Simulation summary

Q: What does r2SCAN meta-GGA give for an atomically thin sheet of WSSe (remark: doubtful: it includes the strain energy of another functional's geometry)?
A: The heat of formation is -0.7 eV/atom.

Task: estimate the DFT (PBEsol) result for Os2TiHfAs2 in No. 38 (under biaxial strain of -1% in the (100) plane) (remark: doubtful: the average over energy may be far from the value at the Fermi level itself, and can even change the other way).
Answer: mean density of states in a window of roughly ±0.4 eV centred on EF 0.537 states/eV per atom

Task: estimate the HSE06 hybrid DFT result for Mg4SSe3 in R3m.
Answer: calculated bandgap 3.5 eV

In experiments on Cs (Im-3m), the C11 is 2.47 GPa (bcc), the C12 is 2.06 GPa (cubic, single crystal, 78 K) and the C44 is 1.48 GPa (bcc, single crystal, 78 K).
Q: What does PET-OMAD-S (machine-learned potential) give for cesium in No. 229?
A: The elastic stiffness coefficient c11 is -9.16 GPa, the elastic stiffness coefficient c12 is 8.84 GPa and the elastic stiffness coefficient c44 is -9.64 GPa.

Task: estimate the HSE06 hybrid DFT result for ScK3Cl6 in No. 225.
Answer: calculated bandgap 5.7 eV

When PbS (Fm-3m) at ambient pressure is measured, the highest zone-centre phonon is 65 cm⁻¹ (at 300 K).
Task: estimate the rSCAN result for galena (PbS) in Fm-3m (at 3 GPa) (remark: without LO-TO splitting).
Answer: highest optical phonon frequency at Γ 98 cm^-1

Task: estimate the DFT-LDA result for defect chalcopyrite zinc gallium telluride.
Answer: V/N 28 Å3/atom

Task: estimate the r2SCAN meta-GGA result for NbTa2PS10 in No. 25 (pressure: 1.5 GPa) (remark: doubtful: the cells may differ in a second way, such as a distortion that only some of them made, so their differences needn't come from the stated change).
Answer: V/N 22 Å3/atom

Task: estimate the LDA+U result for SnTiBa2O6 in No. 38 (remark: doubtful).
Answer: hole effective mass (harmonic mean over directions) 1.299 m₀

Q: What does MACE-MPA-0 (machine-learned potential) give for GaLu2Mg in No. 225 (lattice parameters set to MgLu2Al values)?
A: The bulk modulus K is 52 GPa.

As measured, CsCl (phase not stated) has a static permittivity of 7.2 (single crystal, low frequency).
Q: What does DFT (PBEsol) give for rock-salt CsCl in Fm-3m?
A: The static relative permittivity is 6.

Task: estimate the PET-MAD-S 1.6 (machine-learned potential) result for VTaN2 in No. 187 (P-6m2-type order, 33% pairs of dissimilar atoms).
Answer: heat of formation -1.1 eV/atom

Q: What does revPBE give for InAg2 in No. 194?
A: The calculated bandgap is 0.0 eV.

In experiments on unstrained Cs6OCl4 (R-3c), the volume is 38.18 Å³/atom (diffraction).
Task: estimate the PET-OMAD-S (machine-learned potential) result for Cs6OCl4 in R-3c (+0.8% uniaxial strain along [11-20]).
Answer: V/N 37 Å3/atom

Q: What does DFT (PBE) give for TaNbB2 in No. 123?
A: The V/N is 12 Å3/atom.

Experimentally, unstrained VTaO5 (Pnma) has a volume of 16.19 Å³/atom (diffraction).
Task: estimate the r2SCAN meta-GGA result for VTaO5 in No. 11 (-3% [100] uniaxial strain).
Answer: V/N 13 Å3/atom

Task: estimate the DFT-LDA result for NbBiBa2O6 in No. 123 (pressure: 4 GPa).
Answer: mean density of states in a window of roughly ±0.2 eV centred on EF 0.144 states/eV per atom

Task: estimate the PBE+U result for Co2Cs2O3 in No. 62.
Answer: heat of formation -1.4 eV/atom

Q: What does DFT (PBE) give for LiAsSe2 in No. 123?
A: The mean Fermi speed is 3.486 10⁵ m/s.

Q: What does DFT (PBE) give for HfZrNb2O8 in P2/m (+1.6% uniaxial strain along [001]) (remark: doubtful)?
A: The mean density of states in a window of roughly ±0.4 eV centred on EF is 0.635 states/eV per atom.

Experiment gives unstrained BiI (C2/m) a volume of 39.78 Å³/atom (diffraction).
Task: estimate the r2SCAN+D3(BJ) result for beta-bismuth monoiodide (under biaxial strain of +1.2% in the (100) plane).
Answer: V/N 41 Å3/atom

As measured, unstrained CrSb2 (I4/mcm) has a saturation moment per atom of 0.4 μB (saturation moment).
Task: estimate the DFT (PBEsol) result for chromium diantimonide in No. 34 (-3.6% [010] uniaxial strain).
Answer: magnetic moment per atom 0.0 Bohr magnetons per atom

Task: estimate the DFT (PBE) result for Al2AsSb in No. 160.
Answer: V/N 27 Å3/atom

Task: estimate the DFT (PBE) result for NbTaK2O6 in No. 99 (under biaxial strain of +0.8% in the (001) plane) (remark: doubtful).
Answer: hole effective mass (harmonic mean over directions) 1.536 m₀